Benchmark for Rb3Cu8Se6 (C2/m)

Volume. Calculations give 20.7 Å³/atom with r2SCAN+rVV10, 21.95 Å³/atom with PBE and 21.24 Å³/atom with r²SCAN. In the lab it is 21.53 Å³/atom (diffraction).

Band gap. Calculations give 0.00 eV with PBE, 0.00 eV with r2SCAN+rVV10 and 0.00 eV with r²SCAN. In the lab it is 0 eV (metallic, no gap).